Calculated properties

According to DFT (LDA), hexagonal LaNiSnH2 [P63/mmc] ([0001] axis strained uniaxially by -3%) has a calculated band gap of 0.00 eV.
According to MACE-MPA-0 (machine-learned potential), rhombohedral CdMnO2 [R-3m] (remark: not the ground state) has a volume of 12.6 Å³ per atom.
According to DFT-PBEsol, rhombohedral InGa3P4 [R3m] ((11-20) plane strained biaxially by +1.6%) has a strain normal to the (11-20) plane of -0.875 %.
According to PET-OMAD-S (machine-learned potential), cubic GeSn7 [P-43m] has a volume of 33.2 Å³ per atom.
According to DFT-PBE, Ti4NbN5 [C2/m] (+0.75% biaxial strain in the (100) plane) has a longest distance from Nb to its first shell of neighbours of 2.196 Å and a strain normal to the (100) plane of -0.532 %.
According to DFT (LDA), hexagonal TiMoN2 [P-6m2] (P-6m2 chemical order, 6% hetero-pairs) has a density of states within about 0.4 eV of the Fermi level of 0.473 states/eV per atom.
According to HSE06@PBE, tetragonal SrLaGaO4 [I4mm] has a calculated band gap of 5.23 eV.
According to PET-OMat-S (machine-learned potential), monoclinic Co2PtNiGe8 [C2/m] has a lowest optical phonon at the zone centre (negative if imaginary) of 61.39 cm⁻¹.
At the PBE+D4 level, cubic perovskite KCdF3 (remark: doubtful) shows a hole mass (harmonic mean over directions) of 0.965 m_e.
According to DFT-HSE06, trigonal NaLiTa2O4 [P-3m1] has a calculated band gap of 2.46 eV.
At the RPBE level, rhombohedral PbSi6C7 [R3m] ((0001) plane strained biaxially by -1%) shows a density of states within about 0.4 eV of the Fermi level of 0.036 states/eV per atom.
At the PBE0+D3(BJ)-ATM level, tetragonal Ba3SnTi2O9 [P4/mmm] ((100) plane strained biaxially by -1%) shows a calculated band gap of 3.95 eV.
At the r²SCAN+D3(BJ) level, tetragonal Zn3S2Te [I-4m2] shows an energy of formation of -0.81 eV per atom.
At the HSE06@PBE level, InGa2P3 [P3m1] (at 8 GPa) shows a calculated smallest direct gap of 2.100 eV.
According to DFT-PBEsol, hexagonal K6ZnS4 [P63mc] ([11-20] axis strained uniaxially by +0.75%) has a lattice constant a of 9.709 Å, a lattice constant c of 7.556 Å, a density of 2.294 g/cm³, a mean distance to the nearest neighbour of 2.794 Å, a shortest distance from Zn to its first shell of neighbours of 2.397 Å and a longest distance from Zn to its first shell of neighbours of 2.404 Å. In experiments on unstrained K6ZnS4 (P63mc), a = 9.779, c = 7.623 Å (powder X-ray diffraction).
According to optB88-vdW, Ruddlesden-Popper Ba2PbO4 [I4/mmm] has a volume of 18.6 Å³ per atom. Experimentally, it has a volume of 17.44 Å³/atom (diffraction).
According to DFT-r2SCAN, monoclinic HfWO5 [Pm] has a volume of 13.6 Å³ per atom.
At the DFT-PBEsol level, tetragonal Mg4NSbCl2 [I-4m2] shows an energy of formation of -0.86 eV per atom.
At the B3PW91 level, cubic Si3C5 [P-43m] shows a calculated band gap of 2.83 eV.
According to DFT (LDA), hexagonal SiC [P-6m2] ([1-100] axis strained uniaxially by +2%) has a volume of 13.2 Å³ per atom. Measurements on unstrained SiC (R3m) find a volume of 10.36 Å³/atom (diffraction).
At the MACE-MPA-0 (machine-learned potential) level, akimotoite (MgSiO3) [R-3] ((0001) plane strained biaxially by -1.5%) shows a lowest optical phonon at the zone centre (negative if imaginary) of 270.6 cm⁻¹.
According to GFN1-xTB (tight binding), wurtzite InAs [P63mc] ((0001) plane strained biaxially by +3%) (remark: without LO-TO splitting) has a top optical phonon of 222 cm⁻¹. In the lab, InAs (P63mc) shows a highest zone-centre phonon of 217.2 cm⁻¹ (nanostructure, 78 K, Raman scattering).
At the DFT-r2SCAN level, tetragonal Pb2HfTiO6 [P4mm] ((100) plane strained biaxially by -1.5%) shows a mean electron mass of 0.55 electron masses.
At the DFT-PBE level, hexagonal Cr5AgGa3 [P63/mcm] shows an energy of formation of 0.21 eV per atom.